Computed values

[SCAN] Pb2FeNbO6 (P4/mmm), (001) biaxial strain, ε = +0.8%: magnetic moment = 0.49 μB per atom
[LDA] CrGaS2Cl2 (Pmm2), lattice parameters set to CrGaS2Br2 values: magnetic moment = 0.50 μB per atom
[r2SCAN] BaSrMn2O6 (P-6m2), magnetic moments reversed on every other (0001) plane: magnetic moment = 0.00 μB per atom
[PBEsol] Fe3CoPd2 (P3m1) (remark: doubtful: the run may have ended in a false, metastable or unconverged electronic or spin state): magnetic moment = 1.32 μB per atom
[HSE06] ZnFeO2 (P4/mmm): magnetic moment = 1.00 μB per atom
[LDA (VWN)] Ni3Cu4 (I4/mmm): magnetic moment = 0.10 μB per atom
[LDA] TiVO4 (I-4m2), (110) biaxial strain, ε = -3%: magnetic moment = 0.15 μB per atom
[PW91] MnS (R-3m): magnetic moment = 0.00 μB per atom
[WC] CoPdB (Fmmm), on the lattice of CoNiB: magnetic moment = 0.13 μB per atom
[LDA] MnCoNi6 (P4/mmm): magnetic moment = 1.08 μB per atom
[HSE06] Ag6MnO4 (P6_3mc): magnetic moment = 0.20 μB per atom
[revTPSS] BiSmCuO4 (I4mm): magnetic moment = 0.69 μB per atom
[PBE+U] CuCrMnO4 (Imma): magnetic moment = 0.86 μB per atom
[PBE0] KNaFeF4 (I4mm), P = 3 GPa: magnetic moment = 0.00 μB per atom
[r2SCAN] CoFe (R-3m): magnetic moment = 2.22 μB per atom [experiment: CoFe (Pm-3m): saturation moment per atom 2.5 μB (0 K)]
[PBE] CoPd (P-6m2): magnetic moment = 1.14 μB per atom [experiment: CoPd (phase not stated): saturation moment per atom 1.16 μB]
[PBEsol] VCo2 (P-3m1): magnetic moment = 0.47 μB per atom
[MS2] MnCoP (Pnma): magnetic moment = 1.01 μB per atom [experiment: net moment 1.01 μB/atom (from the magnetisation)]
[optB88-vdW] FeS (P4/nmm) (remark: not the ground state; doubtful: it relaxed to a cell whose proportions differ from the given one's by over 8%): magnetic moment = 0.71 μB per atom
[PBEsol] RhCo (R-3m) (remark: doubtful): magnetic moment = 1.06 μB per atom
[PBE] TaCo12Ga3 (P4/mmm): magnetic moment = 0.85 μB per atom
[HSE03] Ba2HfRuO6 (P4/mmm), (001) biaxial strain, ε = -1.6% (remark: not the ground state; doubtful: the run may have ended in a false, metastable or unconverged electronic or spin state): magnetic moment = 0.01 μB per atom
[PBEsol] CrTi3ZrN5 (I4mm), (001) biaxial strain, ε = -0.8%: magnetic moment = 0.23 μB per atom
[rev-vdW-DF2] NiPSe3 (R3), (0001) biaxial strain, ε = +0.75%: magnetic moment = 0.00 μB per atom